Simulation summary

SiTe [P-3m1] by r2SCAN+rVV10 -> formation energy per atom 0.37 eV/atom
Lu2IrIn [P4/mmm, tetragonal] by DFT-r2SCAN -> formation energy per atom -0.80 eV/atom
ordered Hg0.25Cd0.75Te [I-42m, tetragonal] by HSE06+D3 -> formation energy per atom -0.40 eV/atom
Mn4FeGa [Cmmm], no spin by DFT-r2SCAN -> formation energy per atom 0.49 eV/atom
SrAl4O7 (strontium dialuminate) [C2/c, monoclinic] by DFT-r2SCAN -> formation energy per atom -3.32 eV/atom
Gd2C (digadolinium carbide) [R-3m, rhombohedral] by vdW-DF-cx -> formation energy per atom -0.31 eV/atom
Sr5Sb2O2 [Ima2, orthorhombic] by r2SCAN+rVV10 -> formation energy per atom -2.04 eV/atom
Cu2GeO3 [Cc] by B3LYP -> formation energy per atom -1.07 eV/atom
DyPaO4 [P4/mmm] by DFT-r2SCAN -> formation energy per atom -4.04 eV/atom
Hf2C [Fd-3m, cubic] by DFT-r2SCAN -> formation energy per atom -0.77 eV/atom
scheelite-type lead tungstate [I41/a, tetragonal] by DFT-HSE06 -> formation energy per atom -1.89 eV/atom; vs experiment: formation enthalpy -1121 kJ/mol (298 K, Kubaschewski's thermochemical tables)
ordered Mg0.125Zn1.875SiO4 [C2, monoclinic] by r2SCANh -> formation energy per atom -2.33 eV/atom